{"formula": "Sn6Cu5Au", "sg": "P-3m1, #164", "case": "+1.5% biaxial strain in the (10-10) plane", "xc": "DFT-PBEsol", "V/N [Å^3/atom]": 19}
{"formula": "GeIn2S2Te2", "sg": "Imm2, #44", "case": "on the lattice of GeAs2S2Te2", "xc": "DFT-PBE", "remark": "doubtful", "DOS within ~0.2 eV of EF [states/eV per atom]": 0.249}
{"formula": "Al2BiLaO6", "sg": "I-42m, #121", "case": "+0.75% uniaxial strain along [100]", "xc": "DFT-r2SCAN", "effective mass of electrons [m_e]": 0.31}
{"formula": "SrIr2", "sg": "Fd-3m", "case": "-1.2% uniaxial strain along [111]", "xc": "optB88-vdW", "calculated bandgap energy [eV]": 0.0, "expt.": "unstrained SrIr2 (Fd-3m): band gap 0 eV (a metal, no gap)"}
{"formula": "NbPb2ScO6", "sg": "P4/mmm, #123", "xc": "DFT-HSE06", "calculated lowest direct bandgap [eV]": 2.424, "expt.": "NbPb2ScO6 (alloy, Pm-3m): band gap 3.2 eV (optical absorption edge)"}
{"formula": "Al2Nb3Hf3C4", "sg": "P3m1, #156", "xc": "DFT-r2SCAN", "a-axis length [Å]": 3.216, "c lattice constant [Å]": 19.14, "ρ [g/cm^3]": 8.878, "average nearest-neighbor distance ⟨dNN⟩ [Å]": 2.332, "minimum first-shell coordination distance d_min of Al [Å]": 2.867, "maximum distance from Al to its first-shell neighbors [Å]": 3.216}
{"formula": "Mg2SSe", "sg": "P4/mmm, #123", "xc": "DFT-r2SCAN", "lowest zone-center optical phonon frequency (negative if imaginary) [cm⁻¹]": 106.3}
{"formula": "Na3SbO4", "sg": "P-43n", "case": "-2% biaxial strain in the (111) plane", "xc": "PW91", "effective mass of electrons [m_e]": 0.43}
{"formula": "SbSeBr (antimony selenobromide)", "sg": "Pnma, #62", "xc": "PBE+D3", "calculated bandgap energy [eV]": 1.1, "expt.": "band gap 1.84 eV (SbSI type)"}
{"formula": "PbSi4C5", "sg": "I-4, #82", "xc": "DFT-PBEsol", "static k value": 13}
{"formula": "Ta2O5 (tantalum pentoxide)", "sg": "Pbam, #55", "case": "-1% biaxial strain in the (001) plane", "xc": "DFT-PBEsol", "lowest zone-center optical phonon frequency (negative if imaginary) [cm⁻¹]": 50.96, "average ε∞": 4.064, "isotropically averaged refractive index n(λ → ∞)": 2.016, "expt.": "unstrained Ta2O5 (phase not stated): electronic permittivity 4.84 (refractive index squared), refractive index 2.24 (single crystal, at 514.5 nm)"}
{"formula": "Mg6As3Bi", "sg": "R-3m", "case": "-1.5% biaxial strain in the (0001) plane", "xc": "PET-OMat-S (machine-learned potential)", "strain energy per atom [meV per atom]": 2.314, "mean biaxial stress (tension positive) [GPa]": -1.022}